Computed values

Crystal	Space group	System	Method	Calculated direct gap Eg,dir [eV]	experiment
SnCP2H5I3	Amm2, no. 38	-	HSE06@PBE	1.933	-
PtSSe	-	2D sheet, biaxial in-plane strain ε = +1.6%	PBEsol	1.493	-
corundum-type In2O3	R-3c	-1.5% uniaxial strain along [0001]	PBEsol	1.226	unstrained In2O3 (Ia-3): optical gap = 3.7 eV (roughly, the onset of strong absorption, above a weak onset, at an unstated temperature)
Al2GaInO6	R3, no. 146	(0001) biaxial strain, ε = +1%	PBE0@PBE	5.102	-
low quartz (O2Si)	-	(0001) biaxial strain, ε = +1.5%	r2SCAN	6.447	unstrained O2Si (P42/mnm): optical gap = 8.75 eV (single crystal, 290 K, optical absorption threshold)
O4TiZr	P21/c, no. 14	-	HSE06	3.751	O4TiZr (alloy, Pbcn): band gap = 3.65 eV (diffuse reflectance at room temperature)
GeN2OSi	Cc, no. 9	-1% [010] uniaxial strain	GLLB-SC	6.255	-
AlC2CuO6	R-3, no. 148	(0001) biaxial strain, ε = -1.5%	PBEsol	1.429	-
CaO9Pb2Zr3	Amm2, no. 38	-	PBEsol	3.340	-
t-Se	-	[1-100], [0001] shear strain component = +6.75%	PBE+D3(BJ)	0.372	unstrained Se (P3221): smallest direct gap = 1.95 eV (at an unstated temperature)
As3K5Sn	P21/c, no. 14	(001) biaxial strain, ε = +1%	HSE06@PBE	1.240	-
Al2AsGa2P3	Pm, no. 6	uniaxially strained by +1.6% along [100], zero transverse strain	HSE06@PBE	2.142	-
SrPbCl4	R-3m	+4.5% uniaxial strain along [11-20]	HSE06@PBE	5.360	-
Hg2MoO4	-	2D sheet	AM05	2.392	-
AsScSe2Te	-	2D sheet, lattice fixed to that of ScSbSe2Te	PBEsol	0.317	-
3C-CSi	-	-	HSE06@PBE	5.752	smallest direct gap = 6.0 eV (cubic, 300 K)
1T-HfS2	P-3m1, no. 164	-	GW (G0W0 from PBE)	2.677	-
8H-ZnS	P63mc	+1.2% biaxial strain in the (0001) plane	HSE06@PBE	3.189	unstrained ZnS (8H, P63mc): band gap = 3.83 eV
Br2CaIRb	Pmma, no. 51	+2.4% [001] uniaxial strain	PBE	3.401	-
AsIn2O8P	C2, no. 5	-	PBE0@PBE	4.825	-
SiGe	P3m1	-	GFN1-xTB (tight binding)	0.655	-
PtS3SeSn	P3m1, no. 156	(0001) biaxial strain, ε = -0.8%	HSE06@PBE	1.987	-
SSeZn2	P-4m2, no. 115	-	SCAN	1.944	-
K5Sr2P3	Fmmm	-	PBE0	1.672	-